First-principles data

In experiments on Mn3Si (Fm-3m), the volume is 11.67 Å³/atom (diffraction). Mn3Si (P4/mmm) was studied in DFT-PBEsol, where its cell volume per atom equals 10.6 Å³ per atom. tetragonal strontium orthogermanate (I4/mmm) was studied in DFT-r2SCAN, where its orientationally averaged electronic relative permittivity εr,∞ equals 3.743, its directionally averaged long-wavelength refractive index equals 1.935 and its extraordinary minus ordinary refractive index equals -0.005. CaAu2 (Imma) was studied in DFT-PBEsol, where its N(E) within ~0.2 eV of EF equals 0.318 states/eV per atom, its intraband plasma frequency ωp (isotropic average) equals 5.268 eV and its ρ × λ (directional average) equals 15.43 10⁻¹⁶ Ω m². Within PET-OMAD-S (machine-learned potential), B2 PdAl (Pm-3m) is found to have a cell volume per atom of 14.1 Å³ per atom. Within r²SCAN+SOC, tetragonal Ti2CN (I41/amd) is found to have a N(E) within ~0.2 eV of EF of 0.304 states/eV per atom. Within DFT-r2SCAN, tetragonal Ta2ZnAl (I4/mmm) is found to have a calculated Eg of 0.00 eV. Within rev-vdW-DF2, trigonal Se (P3121) is found to have a lowest optical-branch frequency at the BZ center (negative for an imaginary mode) of 114.3 1/cm. In experiments on CuGaSe2 (I-42d) at ambient pressure, the volume is 21.76 Å³/atom (293 K, diffraction). chalcopyrite CuGaSe2 (I-42d) (at 0.5 GPa) was studied in DFT-PBEsol, where its cell volume per atom equals 21.4 Å³ per atom. orthorhombic SrAl (Cmcm) was studied in DFT-HSE06, where its cell volume per atom equals 34.0 Å³ per atom. rhombohedral thallium bismuth diselenide (R3m) was studied in HISS, where its cell volume per atom equals 30.1 Å³ per atom. orthorhombic HfTi2ZrO8 (Imm2) was studied in DFT-PBEsol, where its Hill-averaged shear modulus GH equals 100.9 GPa, its Young's modulus E in the Hill approximation equals 262.4 GPa, its Poisson's ratio (Voigt–Reuss–Hill average) equals 0.300, its longitudinal wave speed cL in a polycrystal equals 7.689 km/s and its vt (polycrystal) equals 4.112 km/s. monoclinic Li2Zn2AsP (Cm) (-1.2% uniaxial strain along [100]) was studied in SevenNet-l3i5 (machine-learned potential), where its strain energy equals 0.639 meV per atom and its uniaxial stress (tension positive) equals -1.051 GPa. Within HSE06+D3(BJ), monoclinic PtSSe (P2/m) (remark: doubtful: it relaxed to a cell whose proportions differ from the given one's by over 8%) is found to have a N(E) within ~0.4 eV of EF of 0.114 states/eV per atom. Within DFT-HSE06, orthorhombic VWRhPt (Pmmm) is found to have a calculated Eg of 0.00 eV. tetragonal ScAgW2O8 (I-4m2) (at 7.5 GPa) was studied in DFT-PBEsol, where its cell volume per atom equals 12.8 Å³ per atom. Within DFT-r2SCAN, orthorhombic SrZnInGe2 (Imm2) is found to have a cell volume per atom of 23.0 Å³ per atom. Within PBEsol+DMFT, Zr2MoB6 (P6/mmm) is found to have a largest screened d-shell local moment in the paramagnetic phase of 0.313 μ_B, a largest instantaneous d-shell moment m_inst of 1.741 μ_B and a quasiparticle mass renormalisation of 1.223. tetragonal Al4PAs2Sb (P-42m) (+1.2% uniaxial strain along [110]) was studied in DFT-r2SCAN, where its strain energy equals 1.166 meV per atom and its uniaxial stress (tension positive) equals 1.308 GPa. trigonal GeSi2 (P-3m1) (-0.5% biaxial strain in the (0001) plane) was studied in DFT-PBEsol, where its strain energy equals 0.669 meV per atom and its mean in-plane normal stress in the tension-positive convention equals -1.036 GPa. Te4Sb3AsCl4 (Cm) (-1% biaxial strain in the (001) plane) was studied in DD-RSH-CAM, where its calculated min. direct gap equals 1.259 eV. Within optB88-vdW, rhombohedral InGa2Al2N5 (R3m) is found to have a calculated min. direct gap of 1.164 eV. Within DFT-PBEsol, rhombohedral AuLaO2 (R-3m) is found to have a formation energy of -2.19 eV/atom. Measurements on unstrained BaAu2P4 (Fddd) find a volume of 22.54 Å³/atom (293 K, diffraction). orthorhombic BaAu2P4 (Fddd) (-1% biaxial strain in the (010) plane) was studied in N12, where its cell volume per atom equals 22.3 Å³ per atom. trigonal Ta4W2Ru3 (P-3m1) was studied in DFT (LDA), where its formation energy equals -0.10 eV/atom. cubic MgTaRu2 (Fm-3m) was studied in DFT-r2SCAN (remark: without LO-TO splitting), where its top zone-centre optical mode equals 333 1/cm. Within DFT (LDA), tetragonal AuSn2In (P4/mmm) is found to have a N(E) within ~0.2 eV of EF of 0.378 states/eV per atom and an average Fermi velocity of 12.00 10⁵ m/s. trigonal Re4S5Se3 (P3m1) (on the lattice of W4S5Se3) was studied in rVV10, where its net magnetic moment μ equals 0.08 μB/atom. Within DFT (LDA), CsRbSn2O3 (R-3m) is found to have a cell volume per atom of 23.4 Å³ per atom. cubic hafnium disulphide (Fd-3m) was studied in PET-OMAD-S (machine-learned potential), where its longitudinal wave speed cL in a polycrystal equals 3.712 km/s, its vt (polycrystal) equals 2.198 km/s and its θD from elastic constants equals 258.3 K. Within DFT-PBEsol, tetragonal Mn2Pt3Cu (P4/mmm) is found to have a longitudinal wave speed cL in a polycrystal of 4.622 km/s, a vt (polycrystal) of 2.484 km/s and a θD from elastic constants of 345.5 K. RbLi2H3 (Immm) was studied in PET-MAD-S 1.6 (machine-learned potential), where its cell volume per atom equals 13.0 Å³ per atom. Within DFT-HSE06, cubic FeIr7 (Fm-3m) (remark: not the ground state) is found to have a N(E) within ~0.2 eV of EF of 0.636 states/eV per atom, a spin polarisation near the Fermi level of -1.94 %, a Hill-averaged shear modulus GH of 226.3 GPa, a Young's modulus E in the Hill approximation of 561.0 GPa, an elastic stiffness coefficient c11 of 587.6 GPa and an elastic stiffness coefficient c12 of 245.2 GPa.